Computed values

tetragonal SrZrO$_2$Te (#99)
functional: PBEsol
Voigt–Reuss–Hill shear modulus: 33.21 GPa
polycrystalline Young's modulus (Hill): 88.53 GPa
elastic stiffness constant C$_{11}$: 178.7 GPa
elastic stiffness constant C$_{12}$: 52.36 GPa
elastic stiffness constant C$_{13}$: 66.18 GPa

FeSi-type RuGe, -3% [001] uniaxial strain, lateral dimensions fixed
functional: PBEsol
remark: doubtful: the gap is so narrow that the bands may be crossed or inverted
computed minimum vertical band gap: 0.225 eV
expt.: unstrained RuGe (B20 cubic, P213): band gap 0.15 eV (ceramic, electrical resistivity)

trigonal MgPd$_3$Ni$_2$ (#164)
functional: PBEsol
elastic stiffness constant C$_{44}$: 33.71 GPa
maximum local spin moment: 0.546 μ_B

orthorhombic Re$_2$S$_2$TeSe (#44)
functional: PBEsol
bulk modulus K: 88 GPa

hexagonal Zr$_4$InSiN$_2$ (#187)
functional: PET-OMat-S (machine-learned potential)
remark: without LO-TO splitting
highest Γ-point phonon frequency: 499 cm^-1

rhombohedral InB$_4$P$_5$ (#160)
functional: r2SCAN
mean atomic volume: 14.3 Å³ per atom

TiCuGe (P4/nmm)
functional: BLYP
remark: doubtful: it includes the strain energy of another functional's geometry
ΔH$_f$: -0.28 eV/atom

cubic Mg$_2$PtAg (#225)
functional: HSE06
DOS within ~0.2 eV of E$_F$: 0.272 states/eV per atom
avg. Fermi velocity v$_F$: 12.31 10⁵ m/s

hexagonal InBr$_2$I (#194)
functional: HSE06
ΔH$_f$: -0.46 eV/atom

MgHg2Zn3S6 (P3m1)
functional: PBEsol
ΔH$_f$: -0.68 eV/atom

rhombohedral strontium disilicide (SrSi$_2$) (#166)
functional: OFR2
ΔH$_f$: -0.40 eV/atom
expt.: SrSi2 (I41/amd): formation enthalpy -120.9 kJ/mol (298 K, Knudsen effusion mass spectrometry and weight loss)

rhombohedral BaPd (#166)
functional: HSE06
remark: doubtful
DOS within ~0.2 eV of E$_F$: 0.389 states/eV per atom
avg. Fermi velocity v$_F$: 3.908 10⁵ m/s